First-principles data

compound & space group & case & method & remark & result & experiment \\
\hline
AlFe3Mn2 & No. 65 & - & r2SCAN meta-GGA & - & shear modulus 76 GPa; Young's modulus 190 GPa & - \\
Cd5TeSe4 & P3m1 & - & r2SCAN+rVV10 & - & volume 30 Å³/atom & - \\
Fe4O9Ti2 & No. 1 & (001) slab & r2SCAN meta-GGA & - & surface energy 0.9 J/m2 & - \\
thortveitite-type Ge2In2O7 & - & - & HSE06 hybrid DFT & - & calculated least direct gap 3.86 eV; calculated band gap with spin-orbit coupling 3.86 eV & band gap 4.43 eV \\
MgCdSe2 & Pmn21 & - & a photovoltaic cell's simulation (drift-diffusion, with HSE06's gap and AMSET on r2SCAN's bands) & - & cell efficiency under the laser at 450 nm 58.1 %; fill factor under the laser at 450 nm 87 %; short-circuit current per watt under the laser at 450 nm 353 mA/W; open-circuit voltage under the laser at 450 nm 1.89 V & - \\
Sr2NI & R-3m & - & r2SCAN meta-GGA & - & magnetic moment 0.0 μB/atom & - \\
UN2 & Fm-3m & (111) surface & r2SCAN meta-GGA & - & surface energy 1.2 J/m2 & - \\
Al4O9V2 & No. 165 & - & derived from the RPA on the spins' coupling (on r2SCAN+U's orbitals) & too small to rank the orders & lead of the best antiparallel order over parallel spins by the RPA 2 meV per magnetic atom & - \\
CaCuF4 & No. 140 & - & r2SCAN+U & - & largest atomic moment 0.79 μB; magnetisation 0.00 T; lead of parallel spins over the best other order -1 meV per magnetic atom & - \\
Cu2Sc2O5 & Pna21 & - & HSE06 hybrid DFT & - & volume 11 Å³/atom & volume 11.26 Å³/atom (diffraction) \\
Co2GaLa & No. 51 & - & r2SCAN meta-GGA & - & density 7.40 g/cm³; energy above competing phases 55 meV/atom; cohesive energy 4.35 eV/atom; states at Fermi level 0.82 per eV per atom & - \\
TiPdAu2 & Pmmn & - & r2SCAN meta-GGA & - & density 14.10 g/cm³; energy above competing phases -4 meV/atom; cohesive energy 4.39 eV/atom; states at Fermi level 0.37 per eV per atom & - \\
orthorhombic BeN2Si & No. 33 & - & HSE06 hybrid DFT & - & calculated band gap 6.5 eV & - \\
Ag2CdSiTe4 & No. 121 & - & AFQMC on cohesion (against r2SCAN) & - & correction by AFQMC to the cohesive energy 0.06 eV per atom & - \\
InPtTi6 & No. 225 & u: 3.8, double counting: fixed, bands: r2scan, kelvin: 600 & r2SCAN+DMFT at 600 K with U = 3.8 eV and a fixed double counting, paramagnetic & - & paramagnet's gap by DMFT 0.0 eV; mass enhancement by DMFT 1.26; electronic heat capacity coefficient γ by DMFT, per formula unit 30.7 mJ/(mol K²); paramagnet's largest lasting local moment along one axis by DMFT 0.23 μB; largest instantaneous local moment along one axis by DMFT 1.626 μB & - \\
SrZrO3 & Pnma & gap: G0W0 & the Bethe-Salpeter equation (on r2SCAN's bands) & - & binding energy of the lowest singlet exciton by the Bethe-Salpeter equation 0.618 eV; height of the first bright exciton above the lowest singlet 209 meV; separation of the lowest singlet from the first that isn't dark 209 meV; total oscillator strength of the first bright exciton 0.43 per nm³; best-polarised oscillator strength of the first bright exciton 1.3 per nm³; height of the lowest singlet exciton above the lowest triplet 20.0 meV & - \\